DFT results

r2SCAN+U gives FeF6 (R-3) a volume per atom of 13.2 Å^3/atom.
r2SCAN+rVV10 gives monoclinic Sn5Ge2As2Te10 (Cm, #8) a volume per atom of 29.7 Å^3/atom.
r2SCAN+rVV10 predicts that monoclinic ClO2F (Cm, #8) has a volume per atom of 16.6 Å^3/atom.
r2SCAN+U predicts that monoclinic MnNi2LiO4 (C2/c, #15) has a volume per atom of 9.1 Å^3/atom.
HSEsol predicts that CsGeCl3 (Pm) has a volume per atom of 34.1 Å^3/atom.
GGA-PBE predicts that δ-TiU2 has a volume per atom of 18.5 Å^3/atom.
r2SCAN+rVV10 gives orthorhombic BaCsSb (Pnma, #62) a volume per atom of 47.2 Å^3/atom.
r2SCANh gives MgP4 (P21/c) a volume per atom of 19.6 Å^3/atom. Experiment gives it a volume of 19.46 Å³/atom (diffraction).
r2SCAN+U predicts that cubic CoLi4F7 (F-43m, #216) has a volume per atom of 11.7 Å^3/atom.
GGA-PBE predicts that tetragonal CrCd4Te5 (I-4, #82) has a volume per atom of 35.0 Å^3/atom.
r2SCAN+rVV10 gives monoclinic Lu2OSe2 (P21/c, #14) a volume per atom of 19.7 Å^3/atom.
r²SCAN gives monoclinic FeNpSi2 (P21/m, #11) a volume per atom of 16.5 Å^3/atom.
GGA-PBE gives monoclinic NaSbO2 (P21/c, #14) a volume per atom of 20.8 Å^3/atom.
r2SCAN+U gives cubic VTiF6 (Fm-3m, #225) a volume per atom of 15.0 Å^3/atom.
r2SCAN+rVV10 gives Sr6Sb3Cl (R-3c) a volume per atom of 35.8 Å^3/atom.
GGA-PBE gives double perovskite Ca2FeWO6 (P21/c) a volume per atom of 11.9 Å^3/atom.